formula & space group & case & theory & remark & result & experimental value \\
\hline
K2CoCr4O14·2H2O & #2 & - & r2SCAN+rVV10 & - & K0 33 GPa & - \\
CdCr2SeS3 & #44 & - & r2SCAN+rVV10 & - & largest atomic magnetic moment 2.82 μ_B; Js 0.50 T; energy gain of the FM state over the most stable alternative spin configuration 7 meV per magnetic atom & - \\
(131)-oriented LaCu4Si2 surface & #65 & - & r²SCAN & - & E_vac − EF 4.12 eV & - \\
sulvanite-type Cu3TaS4 & P-43m & - & r2SCAN+rVV10 & - & elastic shear modulus 28 GPa; elastic modulus 70 GPa & - \\
zinc gallium telluride (ZnGa2Te4) & #121 & - & r2SCAN+rVV10 & - & mass per unit volume 5.67 g/cm^3; cohesive energy of the solid 2.98 eV/atom & ZnGa2Te4 (defect chalcopyrite, I-4): density 5.67 g/cm³ (structure uncertain) \\
orthorhombic bismuth(III) selenide & #62 & - & the study of doping limits (r2SCAN+rVV10, against HSE06's band edges) & - & CBM energy minus n-type Fermi-level pinning energy 0.05 eV; p-type pinning energy relative to the VBM 0.21 eV & - \\
SrCoSi & #129 & - & r2SCAN+rVV10 & - & formation energy -0.42 eV/atom & - \\
LaAu2Al2 & #129 & - & r²SCAN & - & cell volume per atom 20.8 Å^3/atom & - \\
InSn2S4 & #65 & - & r2SCAN+rVV10 & - & calculated band gap Eg 0.00 eV & - \\
Y3GaO6 & #36 & - & r2SCAN+rVV10 & - & formation energy -3.50 eV/atom & - \\
Sc6Zr2N & #164 & - & r²SCAN & - & formation energy -0.41 eV/atom & - \\
BaY2O4 & Pnma & - & a search for surface states (r2SCAN) & may differ on a face or cut of like energy & calculated surface electronic gap from a semilocal exchange-correlation functional 3.31 eV & - \\
LaNi4Cu & #65 & H_i center & PBEsol & - & Eb of one added H atom 0.37 eV; ΔV on adding one H atom 2.6 Å^3; change in the cell's net magnetic moment due to a single hydrogen interstitial 0.00 μ_B & - \\
CaMoN2 & #194 & - & r²SCAN & - & K0 235 GPa & - \\
Ag(C6H6)(ClO4) & Cmcm & - & HSE06 & - & calculated Eg^dir 4.47 eV; calculated fundamental gap including spin–orbit effects 4.29 eV & - \\
Sn2Te3 & #62 & - & r2SCAN+rVV10 & - & cell volume per atom 32.8 Å^3/atom & - \\
(01-11)-oriented NaCaYF6 surface & #143 & - & r²SCAN & - & surface energy σ 0.72 J/m2 & - \\
(0001)-oriented H-phase Ti2AlN surface & - & - & r2SCAN+rVV10 & - & surface energy σ 2.57 J/m2 & - \\
(110)-oriented Mg5Pd3 surface & #140 & - & r2SCAN+rVV10 & perhaps lowered by a distortion & surface energy σ 1.13 J/m2 & - \\
La2ZnTiO6 & P21/c & (111) surface & r²SCAN & - & E_vac − E_VBM 6.05 eV & - \\
CuZn8Al15O32 & #166 & - & r2SCANh & the magnetic order is undecided & magnetic moment per atom 0.04 μB/atom & - \\
Nd2NCl3 & #60 & - & r2SCAN+rVV10 & - & K0 45 GPa & - \\
Mg3HgTe4 & P-43m & Na on Hg's site & the study of a defect (r2SCAN+rVV10, against HSE06's band edges, with one trapped carrier's self-interaction removed) & - & formation energy of the defect with the Fermi level at mid-gap, under growth conditions that favour it 0.64 eV & - \\
UZrN2 & R-3m & - & r²SCAN & - & mass per unit volume 11.11 g/cm^3; energy above the convex hull of competing phases -27 meV/atom; cohesive energy of the solid 6.97 eV/atom; density of states at the Fermi level 0.37 per eV per atom & - \\
OsGa3 & P42/mnm & (111) surface & r2SCAN+rVV10 & - & E_vac − EF 4.42 eV & - \\
LaAlTeO6 & #163 & - & r²SCAN & - & mass per unit volume 5.54 g/cm^3; energy above the convex hull of competing phases -25 meV/atom; cohesive energy of the solid 5.57 eV/atom & - \\
CaY2S4 & Pnma & - & r²SCAN & - & electronic contribution to the dielectric constant from r2SCAN 5.63 & - \\
zirconium carbosulfide MAX phase & - & - & r²SCAN & - & cell volume per atom 15.5 Å^3/atom & volume 15.12 Å³/atom (diffraction) \\
Cu2ZnSiTeSe3 & #8 & Cr_Cu center & r2SCAN, against HSE06's band edges & - & donor ionization energy ΔED from the conduction band edge 0.74 eV; min(ET − EV, EC − ET) for the deepest defect level 0.60 eV & - \\
Pt2Tl3 & R-3c & (10-14) surface & r²SCAN & perhaps lowered by a distortion & surface energy σ 0.51 J/m2 & - \\
Fe6AlGe & #123 & - & r²SCAN & - & formation energy -0.13 eV/atom & - \\
Tl2TeS4 & #14 & - & r2SCAN+rVV10 & - & mass per unit volume 5.40 g/cm^3; energy above the convex hull of competing phases 91 meV/atom; cohesive energy of the solid 2.94 eV/atom & - \\